| compound | symmetry | measured | theory | volume per atom [Å^3/atom] |
|---|---|---|---|---|
| C3H12N12O2 | P-1 | volume = 9.06 Å³/atom (200 K, diffraction) | r2SCAN+rVV10 | 9 |